Simulation summary

| Compound | Symmetry | Case | expt. | Functional | Remark | Result |
|---|---|---|---|---|---|---|
| Ag4Hg2SeSI4 | Cm | - | - | r²SCAN | - | modulus of rigidity (Hill average) 5.98 GPa; E_Hill 16.60 GPa; energy of mixing ΔE_mix (reference states: Ag2HgSI2 and Ag2HgSeI2, both in space group Cmc21) 0.439 meV atom⁻¹; Poisson's ratio (Voigt–Reuss–Hill average) 0.388; polycrystalline longitudinal elastic wave velocity v_l 2.293 km s⁻¹; transverse sound velocity v_t of the polycrystalline aggregate 0.983 km s⁻¹ |
| CuGaSnSe4 | I-4, #82 | neutral Ga-on-Sn antisite defect (GaSn), 35-atom host supercell | undoped CuGaSnSe4 (tetragonal): band gap = 1.42 eV | r2SCAN+SOC | - | calculated maximum gap around the Fermi energy 0.843 eV; calculated ε(lowest unoccupied) − ε(highest occupied) 0.000 eV |
| antiperovskite MgCo3C | Pm-3m, #221 | In incorporated on the Mg sublattice (InMg), with 12.5% indium | - | PBEsol+DMFT | - | largest paramagnetic-state d-shell local moment at long times 0.380 μB; largest instantaneous d-shell magnetic moment 1.443 μB |
| LuScTaNbO8 | P2, #3 | - | - | r²SCAN | - | density 7.116 g/cc; mean nearest-neighbour distance 1.958 angstrom; cell parameter a 4.925 angstrom; length of lattice vector b 5.708 angstrom; unit-cell parameter c 5.165 angstrom; lattice angle β of the conventional cell 92.36 ° |
| Mn3N2 | P4/mmm | Ti substituting for Mn (5-fold site), 1 in 24 | - | r2SCAN+rVV10 | - | density of states N(E) averaged over approximately E_F ± 0.4 eV 0.351 states/eV per atom; spin polarisation of the electronic states near the Fermi level -7.99 %; net spin magnetization integrated over the cell 3.11 μB; largest on-site spin moment 3.575 μB |
| full-Heusler VRu2Ga | - | Fe incorporated on the Ru sublattice (Fe_Ru), 1/16 substitution | - | r²SCAN | - | density of states N(E) averaged over approximately E_F ± 0.4 eV 0.224 states/eV per atom |
| CuO | I4/m, #87 | (100) surface plane, t_film = 6.8 Å | - | r²SCAN | - | density of states N(E) averaged over approximately E_F ± 0.2 eV 0.595 states/eV per atom |
| IrRhNiAl3 | P3m1 | neutral Rh vacancy, 36-atom cell, from the pure elements | - | HSE | doubtful: it includes the strain energy of another functional's geometry | formation enthalpy 1.70 eV |
| Pd7BiTe2 | I4/mmm, #139 | (100) surface plane, t_film = 6.5 Å | - | r²SCAN | - | work function φ 4.50 eV |
| Sr2Au2Sb | Immm, #71 | - | - | BLYP | - | volume per atom 30.4 Å3/atom |
| fergusonite LaNbO4 | C2/c | Lu substituting for La, 1 in 4 | LaNbO4 (C2/c): optical gap = 4.35 eV (from a fit that allows for excitons, at an unstated temperature, by diffuse reflectance, on a powder) | TASK | doubtful: the cells may differ in a second way, such as a distortion that only some of them made, so their differences needn't come from the stated change | calculated maximum gap around the Fermi energy 5.016 eV; calculated ε(lowest unoccupied) − ε(highest occupied) 5.016 eV |
| In3Ga5Sb8 | P-4m2, #115 | Cd incorporated on the In sublattice (CdIn) (site 2 of 2), 1/6 substitution | - | r²SCAN | doubtful | substitution energy 0.44 eV |
| Ru11Rh3 | P3m1, #156 | Au incorporated on the Ru sublattice (AuRu) (site 5 of 11), with 3.03% gold | - | GGA-PBEsol | - | density of states N(E) averaged over approximately E_F ± 0.4 eV 0.941 states/eV per atom |
| Ca2Pt3Sn | R-3m | Ni substituting for Pt, 1 in 12 | - | GGA-PBEsol | - | density of states N(E) averaged over approximately E_F ± 0.4 eV 0.465 states/eV per atom |
| Cs2MgBr4 | I4/mmm, #139 | (100) surface plane, t_film = 5.4 Å | - | r²SCAN | - | surface formation energy 0.15 J/m2 |
| In3GaAs4 | P3m1, #156 | (11-20) surface plane, t_film = 8.4 Å | - | GGA-PBEsol | - | IP 5.14 eV |